DFT results

* NaZnBi (Pnma, orthorhombic), start: HSE06: G0W0 from HSE06 with spin-orbit coupling G0W0 class margin 0.58 eV, signed inversion gap at the G0W0 level (negative when bands are inverted) -0.58 eV, lasting inversion energy from one-shot GW -0.58 eV
* CaLaMgTaO6 (P21, monoclinic): r2SCAN incompressibility 153 GPa
* GeSi (Pmma, orthorhombic): AFQMC on cohesion (against r²SCAN+rVV10) auxiliary-field quantum Monte Carlo correction to the cohesive energy -0.03 eV/atom
* fluorite CdF2 (Fm-3m, cubic): HSE06 computed smallest direct gap 5.80 eV [lab value: smallest direct gap = 8.7 eV]